When ZrNbO₄ in P4̄m2 is calculated with MACE-MPA-0 (machine-learned potential), the minimum optical phonon frequency ω_min at the Γ point (imaginary modes negative) is 39.52 cm⁻¹.

When CuZn4O5 in I-4m2 is calculated with SevenNet-0 (machine-learned potential), the compression modulus is 131 GPa.

When SrH4O3 in Pmc21 (-0.8% biaxial strain in the (100) plane) is calculated with PET-OMat-S+D3(BJ) (machine-learned potential), the strain energy per atom is 0.299 meV atom⁻¹ and the avg. in-plane stress (+ = tension) is -0.608 GPa.

When α-MnTe (-1.5% uniaxial strain along [0001]) is calculated with DFT (PBE), the calculated energy gap is 0.00 eV. As measured, unstrained MnTe (NiAs type, P63/mmc) has a band gap of 1.3 eV.

We ran SevenNet-0 (machine-learned potential) on Ga₄N₃F₃ in C2 (remark: without LO-TO splitting) and found that its highest Γ-point phonon frequency is 678 cm⁻¹.

We ran HSE06@PBE on In2GaAlO6 in R3 (-1.5% uniaxial strain along [11-20]) and found that its calculated direct band gap is 3.807 eV.

We ran DFT-LDA on ordered AlP₀.₅As₀.₅ in R3m and found that its calculated energy gap is 1.27 eV.

We ran DFT (PBE) on CuAlTe₂ in R3̄m and found that its ΔE_f is -0.14 eV per atom.

When GdLaPd₄ in F4̄3m is calculated with DFT (PBEsol), the lattice parameter a is 7.674 angstrom, the density ρ is 10.61 g/cm^3, the average nearest-neighbor distance ⟨d_NN⟩ is 2.864 angstrom, the minimum first-shell coordination distance d_min of La is 3.183 angstrom and the maximum first-shell bond length around lanthanum is 3.323 angstrom.

We ran r²SCAN+SOC on ordered Ba₀.₅Ca₀.₅TiO₃ in Fm3̄m (+0.75% biaxial strain in the (111) plane) and found that its mean atomic volume is 12.3 A^3/atom.

When Pb2OF5 in C2/m is calculated with DFT-LDA, the minimum optical phonon frequency ω_min at the Γ point (imaginary modes negative) is -57.14 cm⁻¹.

We ran rev-vdW-DF2 on Mg₂CdPbO₄ in P4mm and found that its lattice parameter a is 4.001 angstrom, its cell parameter along the c axis is 7.643 angstrom, its density ρ is 5.865 g/cm^3 and its average nearest-neighbor distance ⟨d_NN⟩ is 2.103 angstrom.

When MoPtSi in F4̄3m is calculated with DFT (PBEsol), the D(E) averaged from about 0.2 eV below to about 0.2 eV above E_F is 1.264 states/eV per atom, the mean Fermi velocity ⟨v_F⟩ is 2.485 10⁵ m/s, the Hill-averaged shear modulus G_H is 9.77 GPa, the VRH-averaged elastic modulus E is 28.87 GPa, the elastic constant C11 is 215.0 GPa and the elastic constant C12 is 200.8 GPa.

We ran PET-MAD-S 1.6 (machine-learned potential) on ordered Cd₀.₄Hg₀.₂Zn₀.₄S in Cm (-0.5% uniaxial strain along [010]) and found that its mean atomic volume is 22.9 A^3/atom.

When ordered HgSnSTe₀.₅Se₀.₅ in Pmm2 is calculated with DFT (PBEsol) (remark: doubtful: it includes the strain energy of another functional's geometry), the ΔE_f is -0.23 eV per atom.

When MgHg₂N₂ in P3̄m1 is calculated with r2SCAN meta-GGA, the calculated energy gap is 0.00 eV.

When MoSeS in C2/m (-2% biaxial strain in the (100) plane) is calculated with PBE+D3(BJ), the strain energy per atom is 12.39 meV atom⁻¹ and the avg. in-plane stress (+ = tension) is -5.337 GPa.

When CaZn₃O₄ in R3m is calculated with DFT (PBE), the CBM effective mass is 0.22 m_0.

When AlSb in F-43m is calculated with r²SCAN+D3(BJ), the mean atomic volume is 29.0 A^3/atom. In experiments on it, the volume is 28.86 Å³/atom (diffraction).

When NbSnS₄ in P3̄m1 is calculated with rev-vdW-DF2, the D(E) averaged from about 0.2 eV below to about 0.2 eV above E_F is 0.381 states/eV per atom.

We ran HSE03 on YScAlN3 in P3m1 and found that its calculated direct band gap is 2.346 eV.

We ran DFT (PBEsol) on YInNi₂O₆ in R3 (on the lattice of BiInNi2O6) and found that its magnetic moment is 0.14 μ_B/atom.

We ran DFT (PBEsol) on GaSr2VO6 in P4/mmm and found that its D(E) averaged from about 0.2 eV below to about 0.2 eV above E_F is 0.089 states/eV per atom.

When CaAlMn2Bi4 in Pmm2 (on the lattice of CaMgMn2Bi4) is calculated with DFT-LDA, the highest spin magnetic moment among all atomic sites is 3.025 μ_B.

We ran DFT (PBE) on Ti₃VSi₈ in C222 (+2% biaxial strain in the (001) plane) and found that its D(E) averaged from about 0.4 eV below to about 0.4 eV above E_F is 0.361 states/eV per atom.

When TiNiSi₄ in F222 (at 20 GPa) is calculated with DFT (PBEsol), the calculated energy gap is 0.00 eV.

We ran PET-OMat-S (machine-learned potential) on ilmenite-type MgGeO₃ in R3̄ (on the lattice of MgTiO3) and found that its elastic constant C44 is 59.89 GPa, its Poisson's ratio (Voigt–Reuss–Hill average) is 0.253, its longitudinal sound velocity v_l (polycrystalline) is 7.200 km s⁻¹, its transverse elastic wave velocity in the polycrystal is 4.139 km s⁻¹ and its Debye temperature from elastic constants is 624.0 K. In the lab, unstrained MgGeO3 (ilmenite structure, R-3) shows a longitudinal speed of sound of 7.97 km/s (polycrystal) and a transverse speed of sound of 4.21 km/s (polycrystal).

We ran vdW-DF-cx on PbAlSiH in P3m1 (remark: without LO-TO splitting) and found that its highest Γ-point phonon frequency is 1302 cm⁻¹.

We ran DFT (PBE) on Sr₂LaTaP₄ in C2/m and found that its D(E) averaged from about 0.2 eV below to about 0.2 eV above E_F is 0.180 states/eV per atom.

When ordered Mo₀.₃₇₅W₀.₆₂₅N in C2/m (+2.4% uniaxial strain along [001]) is calculated with MACE-MPA-0 (machine-learned potential), the strain energy per atom is 15.08 meV atom⁻¹ and the σ_uniaxial (tensile > 0) is 20.08 GPa.

We ran MACE-MPA-0 (machine-learned potential) on Pb3Ge2Si in P3m1 and found that its elastic constant C44 is 11.88 GPa.

When GeSc2S2Te2 in I-4m2 is calculated with SevenNet-0 (machine-learned potential), the ΔE_f is -0.95 eV per atom.